Calculated properties

1. AlNiCu (Imma): r2SCAN+rVV10 cell volume per atom 12.2 Å3/atom
2. triclinic Cs2 S1 Sb2 Se1 Te2 (#1): DFT (r2SCAN) cell volume per atom 43.4 Å3/atom
3. cubic As1 Cu3 S4 (#215): DFT (r2SCAN) cell volume per atom 18.2 Å3/atom [measured: As1 Cu3 S4 (Pmn21): volume 18.46 Å³/atom (diffraction)]
4. cubic Al1 Y2 Zn1 (#225): rSCAN cell volume per atom 23.1 Å3/atom
5. cubic Ag1 Au1 Mg1 Zr1 (#216): hybrid DFT (HSE06) cell volume per atom 18.8 Å3/atom
6. triclinic Ge1 S2 Se2 Si1 (#1): hybrid DFT (HSE06) cell volume per atom 25.7 Å3/atom
7. orthorhombic Cu2 Ge1 Hg1 S2 Se2 (#42): PET-OMAD-S (machine-learned potential) cell volume per atom 21.0 Å3/atom
8. tetragonal Al2 Ga2 In3 P7 (#119): vdW-DF3-opt1 cell volume per atom 22.5 Å3/atom
9. tetragonal Ag3 In1 Zr4 (#123): optB88-vdW cell volume per atom 20.3 Å3/atom
10. PbGe7 (I-42m): WC cell volume per atom 24.9 Å3/atom
11. tetragonal Ga1 Lu3 Zn2 (#123): PET-OMat-S (machine-learned potential) cell volume per atom 21.3 Å3/atom
12. γ-titanium aluminide (#123): mBEEF cell volume per atom 15.9 Å3/atom